compound  symmetry  system  functional  remark  result  experiment
(100)-oriented CaAu2Al surface  #62  7.5 Å film  vdW-DF2  -  electronic density of states near the Fermi level (within about 0.2 eV) 0.510 states/eV per atom  -
(100)-oriented AgSbSe3 surface  #12  6.8 Å film  DFT-LDA  -  electronic density of states near the Fermi level (within about 0.2 eV) 0.394 states/eV per atom  -
Y2GeAs  Cmcm  (001) surface, 7.9 Å film  DFT (PBEsol)  -  electronic density of states near the Fermi level (within about 0.2 eV) 0.595 states/eV per atom  -
(001)-oriented rock-salt scandium arsenide surface  -  10.8 Å film  r²SCAN+SOC  -  electronic density of states near the Fermi level (within about 0.2 eV) 0.083 states/eV per atom  -
TbCuSb2  #129  -  PBEsol+SOC  -  electronic density of states near the Fermi level (within about 0.2 eV) 1.925 states/eV per atom; max. atomic spin moment m_s 5.628 μB; largest orbital moment magnitude on any atom 1.800 μB  ordered moment = 7.8 μB (for Tb, at 1.4 K, by neutron diffraction, on a powder)
(100)-oriented Sc2MnGe2 surface  #127  9.8 Å film  HSE06 hybrid DFT  not the ground state  electronic density of states near the Fermi level (within about 0.2 eV) 0.366 states/eV per atom; spin polarization ratio near the Fermi energy 14.79 %; max. atomic spin moment m_s 4.427 μB  -
Ti2Pt2In  #127  -  OFR2  -  electronic density of states near the Fermi level (within about 0.2 eV) 0.612 states/eV per atom  -
Ba2Ca7  P-31m  -  DFT (PBEsol)  -  electronic density of states near the Fermi level (within about 0.2 eV) 1.312 states/eV per atom  -
(110)-oriented Mg5PdCu4 surface  #123  8.8 Å film  DFT (PBEsol)  -  electronic density of states near the Fermi level (within about 0.2 eV) 0.386 states/eV per atom  -
Au2Ag6Sb  -  (010)-oriented slab, about 13 Å thick (on the ordered crystal's own axes), with Hg for the outermost Ag  r2SCAN meta-GGA  -  electronic density of states near the Fermi level (within about 0.2 eV) 0.288 states/eV per atom  -
dinickel silicide (Ni2Si)  #225  (111) surface plane, 15.2 Å film  r²SCAN+rVV10  -  electronic density of states near the Fermi level (within about 0.2 eV) 0.594 states/eV per atom  -
(010)-oriented PdPt3Ge2 surface  #26  15.2 Å film  HSE06 hybrid DFT  -  electronic density of states near the Fermi level (within about 0.2 eV) 0.198 states/eV per atom  -